formula, space group, case, measured, theory, remark, result
ordered Cd0.25Hg0.25Zn0.5Te, R3m, -, -, Stillinger-Weber (force field), without LO-TO splitting, maximum zone-center phonon frequency (no LO-TO splitting) 268 cm⁻¹
YSc2C2, P-3m1, -, -, DFT-LDA, -, electronic DOS in a window of about ±0.4 eV centered on the Fermi energy 0.538 states/eV per atom
FeCa4, Pm-3m, -, -, PET-OMat-S (machine-learned potential), -, V/N 35.7 Å³ per atom
ordered Sc0.25In0.25Al0.5N, C2/m, +1% biaxial strain in the (001) plane, -, HSE06 hybrid DFT, -, calculated smallest direct gap 3.239 eV
ZrInCuSe3, P2_1/m, -, -, r2SCAN+rVV10, -, formation energy -0.95 eV atom⁻¹
Sn2GePb2, R-3m, -, -, DFT (PBEsol), -, formation energy 0.20 eV atom⁻¹
Cu2SrSe2, I4/mmm, on the lattice of SrCu2S2, -, HSE06 hybrid DFT, doubtful: two programs disagree under PBEsol, calculated band-gap energy 1.46 eV
TaInO4, C2/m, -, TaInO4 (P2/c): volume = 11.98 Å³/atom (diffraction), r2SCAN+D3(BJ), -, V/N 14.2 Å³ per atom
VSn2Se6, R-3, -, -, DFT-LDA, not the ground state; doubtful, formation energy -0.42 eV atom⁻¹
HgMg5O6, P2/m, -, -, r2SCAN meta-GGA, -, Hg-site bond length averaged over the 6 nearest neighbours 2.340 angstrom
ordered KI1.5Cl0.5, P-1, -, -, PBEsol+D3, doubtful: it includes the strain energy of another functional's geometry, formation energy referenced to the C2/m phases of KCl2 and KI2 26.96 meV/atom
SnIrMgLi, F-43m, -, -, DFT (PBEsol), -, formation energy -0.46 eV atom⁻¹
TiAuCl6, P-1, -, -, r2SCAN meta-GGA, -, maximum spin magnetic moment on a single atom 0.395 μB
Y2SiGeO7, P2_1/m, -, -, r2SCAN+D3(BJ)-ATM, doubtful, hole eff. mass (directional harmonic avg.) 4.239 mₑ
HgS, C2, -, HgS (phase not stated): density = 7.73 g/cm³, r2SCAN+D3(BJ), -, unit-cell parameter a 7.238 angstrom; lattice parameter b 4.180 angstrom; c lattice constant 9.549 angstrom; density 8.024 g/cm3; mean nearest-neighbor separation 2.380 angstrom; average nearest-neighbor distance around S (CN = 2) 2.380 angstrom
BaAgIn2Ge, Imm2, -, -, DFT (PBEsol), -, formation energy -0.38 eV atom⁻¹
Sn2Mg, C2/c, -, -, PET-MAD-S 1.6 (machine-learned potential), doubtful, formation energy 0.04 eV atom⁻¹
In3Rh4Pd2Gd3, Imm2, -, -, HISS, -, V/N 18.7 Å³ per atom
C49 HfSi2, Cmcm, -, -, HSE06 hybrid DFT, without LO-TO splitting, maximum zone-center phonon frequency (no LO-TO splitting) 451 cm⁻¹
AuPt3, Cmmm, -, -, DFT (PBEsol), -, bulk resistivity at room temperature 7.9 μΩ-cm
InHgPTe, R3m, -1.5% biaxial strain in the (10-10) plane, -, r2SCAN meta-GGA, -, V/N 29.6 Å³ per atom
PdSrF6, Fm-3m, -, -, HSEsol, -, V/N 19.3 Å³ per atom
MgTe, R-3m, -, MgTe (P63mc): volume = 32.42 Å³/atom (diffraction), rev-vdW-DF2, -, V/N 33.0 Å³ per atom
WGaO4F, P4/nmm, -, -, r2SCAN meta-GGA, -, hole eff. mass (directional harmonic avg.) 2.199 mₑ; highest Gamma-point phonon wavenumber of the calculated cell 1035 cm⁻¹
ZnPtMg2, P6_3/mmc, -, -, HSE06 hybrid DFT, -, electronic DOS in a window of about ±0.2 eV centered on the Fermi energy 0.424 states/eV per atom
BaPdSiGe2, I4mm, "+3% biaxial strain in the (100) plane, other dimensions held", -, r2SCAN+SOC, -, electronic DOS in a window of about ±0.2 eV centered on the Fermi energy 0.398 states/eV per atom; energy relative to the unstrained structure 19.30 meV/atom; avg. in-plane stress (+ = tension) 4.498 GPa
NbTiHfN3, I4mm, -, -, HSE06 hybrid DFT, -, electronic DOS in a window of about ±0.2 eV centered on the Fermi energy 0.297 states/eV per atom
Zn2Be2MgS5, R3m, -, -, r2SCAN meta-GGA, -, V/N 18.1 Å³ per atom
Hf2MgC, P6_3/mmc, on the lattice of MgTi2C, -, AM05+SOC, -, electronic DOS in a window of about ±0.2 eV centered on the Fermi energy 0.729 states/eV per atom
Pd2Mn, C2/m, -, -, WC, not the ground state, V/N 14.5 Å³ per atom
ordered CsK0.5Rb0.5PtC2, Cm, -, -, LAK, doubtful, hole eff. mass (directional harmonic avg.) 0.401 mₑ
ordered InSb0.75P0.25, Cm, -1% uniaxial strain along [001], -, r2SCAN meta-GGA, -, unit-cell parameter a 16.75 angstrom; lattice parameter b 4.537 angstrom; c lattice constant 7.723 angstrom; density 5.453 g/cm3; mean nearest-neighbor separation 2.701 angstrom; minimum first-shell distance around Sb 2.774 angstrom